Simulation summary

Formula, Symmetry, Case, Method, Remark, Result, observed
LaBiTe3, Cmcm, -, r²SCAN+D3(BJ), -, calculated smallest direct gap 0.314 eV, -
HfPbBa₂O₆, "P4/mmm, #123", -, DFT (PBEsol), doubtful, hole mass (harmonic mean over directions) 1.031 m_e, -
GaAlSb₂, "P-4m2, #115", -, DFT (PBE), -, volume 30 Å³/atom, -
Fe2OS, P-6m2, at 10 GPa, DFT (PBEsol), -, density of states within about 0.2 eV of the Fermi level 1.058 states/eV per atom; mean Fermi velocity 2.037 10⁵ m/s; spin polarisation near the Fermi level -64.98 %; largest spin moment on one atom 1.306 μB, -
olivine-type SnMg₂S₄, -, +2.4% uniaxial strain along [010], DFT (PBE), -, calculated band gap 2.1 eV, "unstrained SnMg2S4 (orthorhombic, Pnma): band gap = 2.05 eV (approximate)"
TiSrO₃, "P6₃/mmc, #194", -, DFT (PBE), -, volume 13 Å³/atom, TiSrO3 (Pm-3m): volume = 11.91 Å³/atom (diffraction)
Co₃Zr₃Ge₂Si, "P-6, #174", -, DFT (PBEsol), -, density 7.776 g/cm³; mean distance to the nearest neighbour 2.516 Å; lattice constant a 6.316 Å; lattice constant c 3.856 Å; mean distance from the Zr site to its 15 nearest neighbours 2.956 Å, -
thiospinel Cr₂MnS₄, -, -, MACE-MPA-0 (machine-learned potential), not the ground state, volume 19 Å³/atom, volume = 18.45 Å³/atom (diffraction)
Cd4S3Se, R3m, +1% biaxial strain in the (0001) plane, DFT (PBE), -, calculated smallest direct gap 0.653 eV, -
ZnMgO₂, "Pmc2₁, #26", +0.8% uniaxial strain along [100], DFT-LDA, doubtful, hole mass (harmonic mean over directions) 1.114 m_e, -
InSb, -, +2% uniaxial strain along [001], PET-OMat-S (machine-learned potential), without LO-TO splitting, highest zone-center phonon 162 cm-1, "unstrained InSb (zincblende, F-43m): highest zone-centre phonon = 179.6 cm⁻¹ (300 K, polarized micro-Raman)"
Sr2Ca2As2O, Cmm2, -, r2SCAN meta-GGA, -, lattice constant a 6.638 Å; lattice constant b 15.91 Å; lattice constant c 6.681 Å; density 3.966 g/cm³; mean distance to the nearest neighbour 2.651 Å; shortest distance from Sr to its first shell of neighbours 2.421 Å, -
NbZrPb₂O₆, "P4/mmm, #123", "-2.25% uniaxial strain along [001], other dimensions held", DFT (PBE), doubtful, energy relative to the unstrained cell 7.624 meV/atom, -
TaNbO₄, "I-4m2, #119", -, DFT (PBE), -, formation energy -2.6 eV/atom, -
SrBaF₄, "R-3m, #166", -, PW91, -, formation energy -3.9 eV/atom, -
NbHfC₂, "R-3m, #166", -, PET-OMat-S (machine-learned potential), -, formation energy -0.8 eV/atom, -
KSrIn3P4, P-43m, -, MACE-MPA-0 (machine-learned potential), -, volume 31 Å³/atom, -
CsCl-type ScMg, -, on the lattice of MgLu, DFT-LDA, -, calculated band gap 0.0 eV, -
TiO₂, "P3₂21, #154", +2.4% biaxial strain in the (11-20) plane, DFT (PBEsol), -, static dielectric constant 9, "unstrained TiO2 (rutile, P42/mnm): static permittivity = 173 (single crystal, along the principal crystal axis)"
HfTe₂, -, 2D slab, PET-OMAD-S (machine-learned potential), -, lowest optical phonon at the zone centre (negative if imaginary) 98.74 cm⁻¹, -
Au4Ge3Si3, P-6m2, -, SevenNet-l3i5 (machine-learned potential), -, lowest optical phonon at the zone centre (negative if imaginary) -98.77 cm⁻¹, -
MoWO₆, "Pm, #6", -, GW (G0W0@PBE), -, calculated smallest direct gap 3.684 eV, -
CdI₂, "R-3m, #166", -, rVV10, -, formation energy -0.9 eV/atom, "CdI2 (phase not stated): formation enthalpy = -203 kJ/mol, or -0.701 eV/atom (298 K)"
Ga₄NiPdLa₂, "Amm2, #38", -, DFT (PBEsol), -, formation energy -0.7 eV/atom, -